DFT results

compound & space group & theory & volume by a learned potential, on a structure that it relaxed and DFT didn't [Å³ per atom] & formation energy by a learned potential, on a structure that it relaxed and DFT didn't [eV per atom] & energy above rivals by a learned potential, on a structure that it relaxed and DFT didn't [meV per atom] & experimental value \\
\hline
Mg$_{3}$MoO$_{6}$ & R3 & a learned potential, on a structure that the potential relaxed and DFT didn't & 10.38 & -2.659 & 58 & - \\
CuTaO3 & Pnma & a learned potential, on a structure that the potential relaxed and DFT didn't & 11.11 & -2.265 & 62 & - \\
KTa$_{3}$Te$_{3}$ & P6$_{3}$/m & a learned potential, on a structure that the potential relaxed and DFT didn't & 27.23 & -0.462 & 81 & - \\
sodium cuprate(III) (NaCuO$_{2}$) & Pnnm & a learned potential, on a structure that the potential relaxed and DFT didn't & 11.23 & -1.110 & 30 & NaCuO2 (C2/m): volume 11.44 Å³/atom (diffraction) \\
CsCu8Al5 & I4/mcm & a learned potential, on a structure that the potential relaxed and DFT didn't & 15.47 & -0.055 & 133 & - \\
beryllium monosulfide (BeS) & R3m & a learned potential, on a structure that the potential relaxed and DFT didn't & 14.82 & -1.246 & 71 & BeS (F-43m): formation enthalpy -55.8 kcal/mol, or -1.21 eV/atom (298 K) \\
Ba$_{2}$Sc$_{3}$S$_{6}$ & C2/m & a learned potential, on a structure that the potential relaxed and DFT didn't & 24.25 & -2.257 & 74 & - \\
W$_{4}$BeB$_{4}$ & Cmcm & a learned potential, on a structure that the potential relaxed and DFT didn't & 9.93 & -0.292 & 45 & - \\
BiCu$_{24}$As$_{7}$S$_{32}$ & P$\bar{4}$2m & a learned potential, on a structure that the potential relaxed and DFT didn't & 18.26 & -0.279 & 17 & - \\
Zr$_{3}$B$_{5}$Bi & P$\bar{3}$m1 & a learned potential, on a structure that the potential relaxed and DFT didn't & 12.89 & -0.925 & 35 & - \\
tritin tetraoxide (Sn$_{3}$O$_{4}$) & C2/c & a learned potential, on a structure that the potential relaxed and DFT didn't & 16.08 & -1.659 & 56 & - \\
Fe4SnSb3 & Amm2 & a learned potential, on a structure that the potential relaxed and DFT didn't & 19.79 & 0.086 & 124 & - \\